Co7In [#225]
functional: r²SCAN
highest spin moment of any atom: 1.903 μB

BaV3O8 [#11]
functional: PBEsol
highest spin moment of any atom: 0.515 μB

Mg2VO3 [Immm]
functional: HSE06
highest spin moment of any atom: 2.579 μB

CsTmS2 [#194]
functional: HSE06
highest spin moment of any atom: 1.988 μB

C6H23N3NiO7Te [#2]
functional: B3LYP
highest spin moment of any atom: 1.670 μB

copper trifluoride [#12]
functional: rSCAN
highest spin moment of any atom: 1.171 μB

Na2CoSe2 [#72], moments aligned ↑↑↓
functional: HSE06
highest spin moment of any atom: 2.459 μB

cupric chloride, atomically thin sheet, -2.4% in-plane uniaxial strain perpendicular to the shortest lattice vector
functional: HSE03
highest spin moment of any atom: 0.621 μB

MgVGaO4 [#74]
functional: HSE06
highest spin moment of any atom: 1.858 μB

Cu2SnSiCl12 [#2]
functional: PBEsol
highest spin moment of any atom: 0.431 μB

CsUZrTe5 [#51], shear strain of +1.5% between the [001] and [010] directions
functional: HISS
highest spin moment of any atom: 2.069 μB

Li3CrO8 [I-42m]
functional: vdW-DF2
highest spin moment of any atom: 1.062 μB

sodium manganese(III) oxide [#13], under uniaxial strain of +1.5% in the [001] direction
functional: HSE06
highest spin moment of any atom: 3.717 μB
experimental value: unstrained NaMnO2 (C2/m): ordered moment = 2.92 μB (for Mn)

Na3Mn2BiO6 [#5], under biaxial strain of +1.5% in the (001) plane
functional: mBJ
highest spin moment of any atom: 3.574 μB

Ag2RuBr6 [#148]
functional: rev-vdW-DF2
highest spin moment of any atom: 0.973 μB

C32H22CuN8O4S4 [#1], at a pressure of 4 GPa
functional: AK13
highest spin moment of any atom: 0.358 μB

RbMgCrCl6 [#149], AFM, alternating (0001) planes
functional: r²SCAN
highest spin moment of any atom: 2.948 μB
energy difference ΔE relative to the ferromagnetically initialised solution: 0.01 meV per Cr atom

manganese(II) carbodiimide [#194]
functional: LDA
remark: not the ground state; doubtful: it relaxed to a cell whose proportions differ from the given one's by over 8%
highest spin moment of any atom: 1.896 μB

Li3CeSb2 [#164], shear strain of +3.6% between the [11-20] and [1-100] directions
functional: PBEsol
highest spin moment of any atom: 0.876 μB
ΔE vs. the undeformed cell: 3.537 meV per atom
τ: 1.460 GPa

Li3NpS4 [#15]
functional: HISS
highest spin moment of any atom: 2.511 μB

SrFe2O6 [P-31m]
functional: PBEsol
remark: not the ground state
highest spin moment of any atom: 2.266 μB

nickel(II) perrhenate [#147], parallel (FM) spin order
functional: r2SCAN+rVV10
highest spin moment of any atom: 1.694 μB

LiMgFeO3 [#44]
functional: LDA+U
highest spin moment of any atom: 4.112 μB

Nb2VMn3 [#194], parallel (FM) spin order
functional: rVV10
remark: doubtful
highest spin moment of any atom: 0.795 μB